DFT results

Cu<sub>4</sub>Ga<sub>2</sub>ScTi (P4/mmm) | LDA | density of states within about 0.2 eV of the Fermi energy 0.694 states/eV per atom | spin polarisation near the Fermi level 10.45 % | highest spin magnetic moment among all atomic sites 0.184 μB
Cu<sub>2</sub>ReZn (P4/mmm) | GGA-PBEsol | theoretical E<sub>gap</sub> 0.00 eV
MoNi3Co2 (P-6m2) | RPA@PBEsol (remark: doubtful: it includes the strain energy of another functional's geometry) | heat of formation 0.08 eV per atom
ordered Zn<sub>0.75</sub>Hg<sub>0.25</sub>Se (Pmm2) | SevenNet-l3i5 (machine-learned potential) | Hill shear modulus 18.63 GPa | VRH-averaged elastic modulus E 49.91 GPa | Poisson's ratio (Voigt–Reuss–Hill average) 0.339 | longitudinal sound velocity v<sub>l</sub> (polycrystalline) 3.621 km/s | transverse acoustic velocity v<sub>T</sub> in polycrystalline form 1.786 km/s | θ<sub>D</sub> from elastic constants 203.3 K
Al<sub>2</sub>Co<sub>3</sub>Fe (P4/mmm), [001] axis strained uniaxially by +1% | PBEsol+SOC | density of states within about 0.2 eV of the Fermi energy 0.412 states/eV per atom | highest spin magnetic moment among all atomic sites 2.763 μB | maximum absolute site-resolved orbital moment m<sub>orb</sub> 0.051 μB
Cu<sub>3</sub>Pd<sub>4</sub>Sn<sub>2</sub> (C2/m), +2% isotropic strain within the (100) plane | r²SCAN | density of states within about 0.2 eV of the Fermi energy 0.279 states/eV per atom | half-trace of the in-plane stress tensor (compression negative) 4.670 GPa
C<sub>11</sub>H<sub>20</sub>N<sub>2</sub>O<sub>3</sub> (P1), at 4 GPa | SCAN0 | theoretical lowest direct band-gap energy E<sub>dir</sub> 7.473 eV
AuCs<sub>5</sub>O<sub>2</sub>Te (P4/mmm), [001] axis strained uniaxially by -0.75% | HSE | theoretical E<sub>gap</sub> 2.20 eV
MoNV<sub>2</sub> (P4/nmm) | GGA-PBEsol | bulk modulus 270 GPa
alpha-B<sub>2</sub>Mo (P6/mmm) | SevenNet-0 (machine-learned potential) | bulk modulus 313 GPa [measured: bulk modulus = 317 GPa (powder, synchrotron XRD in a diamond anvil cell to 32.1 GPa)]
MnFeZrGe2 (I-4m2), +1% biaxial strain in the (110) plane | r²SCAN | density of states within about 0.2 eV of the Fermi energy 0.469 states/eV per atom | spin polarisation near the Fermi level 25.49 % | highest spin magnetic moment among all atomic sites 3.077 μB
Ge<sub>2</sub>O<sub>8</sub>TaY (I-4m2), [001] axis strained uniaxially by +1.5% | GGA-PBEsol | mean transverse normal strain -0.470 %
C<sub>23</sub>H<sub>6</sub>F<sub>10</sub>O<sub>2</sub>S<sub>2</sub> (P-1) | PET-MAD-S 1.6+D3(BJ) (machine-learned potential) (remark: doubtful: the cell isn't fully relaxed) | mean atomic volume 11.5 Å³/atom [measured: volume = 12.06 Å³/atom (293 K, diffraction)]
Ca<sub>2</sub>Co<sub>2</sub>N<sub>3</sub> (C2/m), at 10 GPa | PET-OMat-S (machine-learned potential) | mean atomic volume 11.8 Å³/atom
α-NbPt<sub>3</sub>, +1% isotropic strain within the (100) plane | LDA | density of states within about 0.2 eV of the Fermi energy 0.607 states/eV per atom
Mg<sub>2</sub>P<sub>4</sub>Sr<sub>3</sub> (C2/m), +2% isotropic strain within the (100) plane | PET-OMat-S (machine-learned potential) | strain energy E<sub>s</sub> 6.309 meV/atom | half-trace of the in-plane stress tensor (compression negative) 1.965 GPa
ordered Mg<sub>0.2</sub>Hg<sub>0.4</sub>Zn<sub>0.4</sub>Te (C222) | GGA-PBEsol (remark: doubtful: it relaxed to a cell whose proportions differ from the given one's by over 8%) | effective mass of electrons 0.04 m_0
Co<sub>2</sub>Ge<sub>2</sub>U (P4/mmm) | MACE-MPA-0 (machine-learned potential) | mean atomic volume 15.8 Å³/atom [measured: Co2Ge2U (I4/mmm): volume = 15.81 Å³/atom (diffraction)]
AlScSi<sub>2</sub> (P-3m1) | HSE | heat of formation -0.36 eV per atom
ordered Hg<sub>0.5</sub>Zn<sub>0.5</sub>S<sub>0.5</sub>Se<sub>0.5</sub> (P6<sub>3</sub>mc) | BEEF-vdW (remark: without LO-TO splitting) | top zone-centre optical mode 303 cm^-1
PdPt<sub>3</sub>Sn<sub>2</sub>Y<sub>2</sub> (P3m1) | N12 | mean atomic volume 19.7 Å³/atom
LiVIrAl (F-43m) | optB86b-vdW | mean atomic volume 13.2 Å³/atom
AlCCo<sub>2</sub>Ru (P4/mmm) | MACE-MPA-0 (machine-learned potential) | lowest zone-centre optic mode frequency (negative when imaginary) 59.94 cm^-1
FeS<sub>4</sub>Ti<sub>2</sub> (F-43m), -1.5% isotropic strain within the (111) plane | GGA-PBEsol | mean atomic volume 16.9 Å³/atom
Ti2Pt3S3Se7 (P3m1), at 1 GPa | HSE06+D3(BJ) | theoretical E<sub>gap</sub> 0.00 eV
LaB6 (Pm-3m) | PBEsol+SOC | density of states within about 0.4 eV of the Fermi energy 0.136 states/eV per atom
Ca2PbCl6 (P-31m), +1.5% biaxial strain in the (0001) plane | rev-vdW-DF2 | mean atomic volume 29.3 Å³/atom
ordered GeTe<sub>0.5</sub>Se<sub>0.5</sub> (P4/mmm), [110] axis strained uniaxially by -0.5% | SCAN+rVV10 | strain energy E<sub>s</sub> 0.474 meV/atom | axial stress under uniaxial loading (tensile positive) -0.905 GPa
CsGeO (I4/mmm) | HSE (remark: doubtful: it includes the strain energy of another functional's geometry) | heat of formation -0.76 eV per atom
BaInO<sub>6</sub>SrV (F-43m) | PET-OMat-S (machine-learned potential) | longitudinal sound velocity v<sub>l</sub> (polycrystalline) 6.237 km/s | transverse acoustic velocity v<sub>T</sub> in polycrystalline form 3.371 km/s | θ<sub>D</sub> from elastic constants 470.0 K
Hf<sub>3</sub>Rh<sub>2</sub>Ru (P4/mmm) | GGA-PBEsol | density of states within about 0.2 eV of the Fermi energy 0.741 states/eV per atom
FePtTa<sub>3</sub> (Cmme) | HSE | density of states within about 0.4 eV of the Fermi energy 0.602 states/eV per atom | spin polarisation near the Fermi level -11.84 % | highest spin magnetic moment among all atomic sites 3.060 μB